Computed values

When tetragonal BaTiO3 is calculated with DFT-LDA, the lattice constant a is 3.943 Å, the lattice constant c is 3.994 Å, the density is 6.235 g/cm³, the mean distance to the nearest neighbour is 2.088 Å and the shortest distance from Ti to another atom is 1.861 Å. In experiments on BaTiO3 (P4mm), a = 3.994, c = 4.033 Å (tetragonal perovskite, XRD) and the density is 6 g/cm³ (perovskite, approximate). When ScInAlN3 (scandium indium aluminum nitride) [#156] is calculated with DFT (PBEsol), the lattice constant a is 3.122 Å, the lattice constant c is 7.612 Å, the density is 5.913 g/cm³, the mean distance to the nearest neighbour is 2.171 Å, the shortest distance from Sc to its first shell of neighbours is 2.204 Å and the longest distance from Sc to its first shell of neighbours is 2.218 Å. When TiTaSiGe [#47] (+2% equibiaxial strain in (001)) is calculated with r2SCAN meta-GGA, the lattice constant a is 3.671 Å, the lattice constant b is 4.740 Å, the lattice constant c is 7.383 Å, the density is 8.518 g/cm³, the mean distance to the nearest neighbour is 2.589 Å and the shortest distance from Ta to its first shell of neighbours is 2.630 Å. We ran DFT (PBEsol) on PbCaHf2O6 (lead calcium hafnium oxide) [#123] (3 GPa) and found that its lattice constant a is 5.746 Å, its lattice constant c is 4.062 Å, its density is 8.671 g/cm³, its mean distance to the nearest neighbour is 2.197 Å, its shortest distance from Ca to its first shell of neighbours is 2.841 Å and its longest distance from Ca to its first shell of neighbours is 2.873 Å. We ran DFT (PBEsol) on Ti3Ir3GeSi2 [#189] (12 GPa) and found that its lattice constant a is 6.183 Å, its lattice constant c is 3.781 Å, its density is 11.26 g/cm³, its mean distance to the nearest neighbour is 2.451 Å and its mean distance from the Ir site to its 12 nearest neighbours is 2.705 Å. We ran DFT (PBEsol) on HfSnSi2O8 [#119] and found that its lattice constant a is 6.541 Å, its lattice constant c is 6.014 Å, its density is 6.213 g/cm³, its mean distance to the nearest neighbour is 1.713 Å, its shortest distance from Hf to its first shell of neighbours is 2.092 Å and its longest distance from Hf to its first shell of neighbours is 2.243 Å. We ran DFT (PBEsol) on YSc2In3N6 (yttrium scandium indium nitride) [#156] and found that its lattice constant a is 3.295 Å, its lattice constant c is 15.80 Å, its density is 6.786 g/cm³, its mean distance to the nearest neighbour is 2.303 Å, its shortest distance from Sc to its first shell of neighbours is 2.257 Å and its longest distance from Sc to its first shell of neighbours is 2.290 Å. We ran DFT (PBEsol) on the Mn-Fe compound MnFe [#129] (+1.5% equibiaxial strain in (001)) and found that its lattice constant a is 2.807 Å, its lattice constant c is 5.559 Å, its density is 8.398 g/cm³, its mean distance to the nearest neighbour is 2.402 Å, its shortest distance from Fe to its first shell of neighbours is 2.417 Å and its longest distance from Fe to its first shell of neighbours is 2.444 Å. When ordered Sn0.25Si0.75O2 [#5] (+3% equibiaxial strain in (001)) is calculated with DFT (PBEsol), the lattice constant a is 7.434 Å, the lattice constant b is 7.394 Å, the lattice constant c is 7.242 Å, the density is 2.761 g/cm³, the mean distance to the nearest neighbour is 1.650 Å and the shortest distance from O to its first shell of neighbours is 1.616 Å. When zincblende InAs [#216] is calculated with DFT (PBEsol), the lattice constant a is 6.092 Å, the density is 5.575 g/cm³, the mean distance to the nearest neighbour is 2.638 Å, the shortest distance from As to its first shell of neighbours is 2.638 Å and the longest distance from As to its first shell of neighbours is 2.638 Å. Experiment gives InAs (F-43m) a = 6.058 Å (cubic) and a density of 5.67 g/cm³ (zincblende, 300 K). When HfTi2NiSi4 [Pm] (+1.5% biaxial strain in the (100) plane) is calculated with r2SCAN meta-GGA, the lattice constant a is 4.862 Å, the lattice constant b is 3.749 Å, the lattice constant c is 6.889 Å, the density is 5.979 g/cm³, the mean distance to the nearest neighbour is 2.420 Å and the shortest distance from Ti to its first shell of neighbours is 2.578 Å. We ran DFT (PBEsol) on NbP [P-6m2] and found that its lattice constant a is 3.291 Å, its lattice constant c is 3.321 Å, its density is 6.606 g/cm³, its mean distance to the nearest neighbour is 2.523 Å, its shortest distance from P to its first shell of neighbours is 2.523 Å and its longest distance from P to its first shell of neighbours is 2.523 Å. In the lab, NbP (β, I41md) shows a density of 6.48 g/cm³. We ran DFT (PBE) on CaCd2ZnO4 (calcium cadmium zinc oxide) [#6] and found that its lattice constant a is 5.682 Å, its lattice constant b is 3.610 Å, its lattice constant c is 6.241 Å, its density is 5.114 g/cm³, its mean distance to the nearest neighbour is 2.115 Å and its β of the conventional cell is 90.48 °. When HfZrNb3CN4 [#44] (-1% equibiaxial strain in (001)) is calculated with DFT (PBE), the lattice constant a is 3.148 Å, the lattice constant b is 4.419 Å, the lattice constant c is 16.20 Å, the density is 9.084 g/cm³, the mean distance to the nearest neighbour is 2.207 Å and the shortest distance from C to its first shell of neighbours is 2.210 Å. When Cu2TlTe2 (copper thallium telluride) [#139] is calculated with DFT (PBE), the lattice constant a is 4.028 Å, the lattice constant c is 15.65 Å, the density is 7.673 g/cm³, the mean distance to the nearest neighbour is 2.832 Å, the shortest distance from Tl to its first shell of neighbours is 3.603 Å and the longest distance from Tl to its first shell of neighbours is 4.400 Å. Measurements on it find c = 15.21 Å (single crystal, single-crystal X-ray diffraction). We ran PBE+D3(BJ) on LiGaSSe [P3m1] (+2% biaxial strain in the (0001) plane) and found that its lattice constant a is 3.939 Å, its lattice constant c is 12.81 Å, its density is 3.621 g/cm³, its mean distance to the nearest neighbour is 2.410 Å, its shortest distance from Ga to its first shell of neighbours is 2.463 Å and its longest distance from Ga to its first shell of neighbours is 2.521 Å. We ran DFT (PBEsol) on ThSi (thorium silicide) [#194] and found that its lattice constant a is 5.028 Å, its lattice constant c is 5.946 Å, its density is 6.636 g/cm³, its mean distance to the nearest neighbour is 2.903 Å, its shortest distance from Th to its first shell of neighbours is 2.903 Å and its longest distance from Th to its first shell of neighbours is 2.973 Å. In experiments on ThSi (Pnma), the density is 8.962 g/cm³ (X-ray). We ran DFT-LDA on In4PN3 [#215] and found that its lattice constant a is 5.161 Å, its density is 6.429 g/cm³ and its mean distance to the nearest neighbour is 2.211 Å. When ordered Sn0.6Ge0.2Si0.2 [#160] (-2% equibiaxial strain in (0001)) is calculated with DFT (PBE), the lattice constant a is 4.332 Å, the lattice constant c is 54.56 Å, the density is 5.133 g/cm³, the mean distance to the nearest neighbour is 2.617 Å, the shortest distance from Sn to its first shell of neighbours is 2.630 Å and the longest distance from Sn to its first shell of neighbours is 2.883 Å. When TaNb4N5 [Cm] (-3% uniaxial strain along [001]) is calculated with r2SCAN meta-GGA, the lattice constant a is 7.742 Å, the lattice constant b is 2.971 Å, the lattice constant c is 9.736 Å, the density is 9.687 g/cm³, the mean distance to the nearest neighbour is 2.172 Å and the shortest distance from N to its first shell of neighbours is 2.160 Å. When W2Re2SSe7 [#6] is calculated with r2SCAN+D3(BJ), the lattice constant a is 5.719 Å, the lattice constant b is 3.242 Å, the lattice constant c is 12.99 Å, the density is 9.137 g/cm³, the mean distance to the nearest neighbour is 2.472 Å and the β of the conventional cell is 90.24 °. We ran r2SCAN meta-GGA on ordered ZnS0.625Se0.375 [#156] (-2% equibiaxial strain in (0001)) and found that its lattice constant a is 3.802 Å, its lattice constant c is 25.74 Å, its density is 4.743 g/cm³, its mean distance to the nearest neighbour is 2.343 Å, its shortest distance from Zn to its first shell of neighbours is 2.316 Å and its longest distance from Zn to its first shell of neighbours is 2.448 Å. We ran DFT (PBE) on the Pt-Ni-Cu compound PtNi2Cu4 [#160] (uniaxially strained by +2% along [0001]) and found that its lattice constant a is 2.604 Å, its lattice constant c is 44.73 Å, its density is 10.75 g/cm³, its mean distance to the nearest neighbour is 2.556 Å, its shortest distance from Cu to its first shell of neighbours is 2.537 Å and its longest distance from Cu to its first shell of neighbours is 2.749 Å. When BaSrCu2O4 (barium strontium copper oxide) [#38] is calculated with DFT (PBE), the lattice constant a is 4.056 Å, the lattice constant b is 3.857 Å, the lattice constant c is 16.45 Å, the density is 5.370 g/cm³ and the mean distance to the nearest neighbour is 2.073 Å. We ran DFT (PBE) on RbAsF6 [#148] (remark: doubtful) and found that its lattice constant a is 5.667 Å, its lattice constant c is 15.55 Å and its mean distance from the Rb site to its 6 nearest neighbours is 2.973 Å. When the Au-Cu-Sn compound Au3Cu3Sn2 [#187] (+1% equibiaxial strain in (0001)) is calculated with r2SCAN meta-GGA, the lattice constant a is 6.185 Å, the lattice constant c is 4.139 Å, the density is 12.34 g/cm³, the mean distance to the nearest neighbour is 2.719 Å, the shortest distance from Cu to its first shell of neighbours is 2.703 Å and the longest distance from Cu to its first shell of neighbours is 3.136 Å. When SnC (tin carbide) [#160] (-0.75% equibiaxial strain in (0001)) is calculated with DFT (PBE), the lattice constant a is 3.568 Å, the lattice constant c is 44.18 Å, the density is 6.686 g/cm³, the mean distance to the nearest neighbour is 2.190 Å, the shortest distance from C to its first shell of neighbours is 2.189 Å and the longest distance from C to its first shell of neighbours is 2.205 Å. We ran DFT (PBE) on Cu3AsS4 [#31] (+1% equibiaxial strain in (001)) and found that its lattice constant a is 7.558 Å, its lattice constant b is 6.561 Å, its lattice constant c is 6.168 Å, its density is 4.276 g/cm³, its mean distance to the nearest neighbour is 2.301 Å and its shortest distance from Cu to its first shell of neighbours is 2.303 Å. In the lab, Cu3AsS4 (Pmn21) shows a = 7.399, b = 6.428, c = 6.145 Å (diffraction, on the paper's own axes). In the lab, unstrained Cu3AsS4 (enargite, Pmn21) shows a density of 4.37 g/cm³. When the Ta-W-Mo compound TaW2Mo [#216] is calculated with DFT (PBEsol), the lattice constant a is 6.348 Å, the density is 16.74 g/cm³ and the mean distance to the nearest neighbour is 2.749 Å. When Bi2RuFeO6 (bismuth ruthenium iron oxide) [#12] (1.5 GPa) is calculated with r2SCAN meta-GGA, the lattice constant a is 5.883 Å, the lattice constant b is 5.421 Å, the lattice constant c is 7.877 Å, the density is 8.871 g/cm³, the mean distance to the nearest neighbour is 2.025 Å and the shortest distance from Bi to its first shell of neighbours is 2.181 Å. When Bi2Sb2SeTe5 [#160] (-0.75% equibiaxial strain in (0001)) is calculated with PBE+D3(BJ), the lattice constant a is 4.253 Å, the lattice constant c is 60.07 Å, the density is 7.298 g/cm³, the mean distance to the nearest neighbour is 3.033 Å, the shortest distance from Se to its first shell of neighbours is 3.008 Å and the longest distance from Se to its first shell of neighbours is 3.069 Å. We ran r2SCAN meta-GGA on TiTaSi4 (titanium tantalum silicide) [#22] and found that its lattice constant a is 4.787 Å, its lattice constant b is 8.300 Å, its lattice constant c is 8.588 Å, its density is 6.641 g/cm³, its mean distance to the nearest neighbour is 2.535 Å and its shortest distance from Si to its first shell of neighbours is 2.514 Å.